Mn₄OsGa (C2/m)
functional: PET-OMat-S (machine-learned potential)
lowest optical phonon at the zone centre (negative if imaginary): 94.93 cm⁻¹

NiGe (P2₁3), uniaxial [111] strain of -2%
functional: r2SCAN meta-GGA
volume: 13 Å³/atom
expt.: unstrained NiGe (Pnma): volume = 13.40 Å³/atom (diffraction)

C₅H₁₃N₃O₃ (P1̄), +2% biaxial strain parallel to (001), zero out-of-plane strain
functional: rVV10
energy relative to the unstrained cell: 1.056 meV/atom
mean in-plane stress, positive in tension: 0.878 GPa

Sr5CaCd4 (P4/mmm)
functional: PET-OMat-S (machine-learned potential)
bulk modulus: 20 GPa

bcc Cr, sheared by +2.25% between the [001] and [110] axes
functional: r2SCAN meta-GGA
mean distance to the nearest neighbour: 2.416 Å
shortest distance from Cr to its first shell of neighbours: 2.416 Å
longest distance from Cr to its first shell of neighbours: 2.468 Å

Zr3Fe2Cu (Cmmm), -1% biaxial strain in the (001) plane
functional: PET-OMat-S (machine-learned potential)
energy relative to the unstrained cell: 2.232 meV/atom
mean in-plane stress, positive in tension: -2.141 GPa

C₆H₁₀N₄O (P1̄)
functional: HSE06+D3
mean electron effective mass: 2.48 m_e

YHf2Al4 (I4/mmm), -1.6% biaxial strain in the (001) plane
functional: vdW-DF-C09
density of states within about 0.2 eV of the Fermi level: 0.783 states/eV per atom